First-principles data

| compound | space group | case | method | volume [Å³/atom] | measured |
|---|---|---|---|---|---|
| gray tin (Sn) | - | - | SCAN | 35 | volume 34.19 Å³/atom (diffraction) |
| ZrAs | P63/mmc | started as wurtzite | PET-OMat-S (machine-learned potential) | 25 | - |
| Cu2PbO2 | C2/c | - | LDA | 14 | volume 15.08 Å³/atom (diffraction) |
| Ca2GaVO6 | P2_1/c | - | PBE | 11 | - |
| Gd2O3 | P-4m2 | - | SevenNet-l3i5 (machine-learned potential) | 17 | Gd2O3 (Ia-3): volume 15.80 Å³/atom (293 K, diffraction) |
| Ge5C7 | Cm | - | r2SCAN | 12 | - |
| Sn2GeSi | P-4m2 | -1.5% biaxial strain in the (001) plane | PBE+D3 | 28 | - |
| FeNiB2 | Amm2 | +1.2% biaxial strain in the (001) plane | PBE | 8 | - |
| Mn4GaAlB4 | C2/m | ε_biax = +1.5% in the (010) plane | CHGNet 0.3.0 (machine-learned potential) | 10 | - |
| ThRu2Ge2 | I4/mmm | +1.6% [110] uniaxial strain | PBEsol | 18 | - |
| AlCu | P4/mmm | - | PBE+D3 | 13 | AlCu (C2/m): volume 14.03 Å³/atom (diffraction) |
| cubic K3Sb | - | - | optB88-vdW | 37 | volume 38.29 Å³/atom (diffraction) |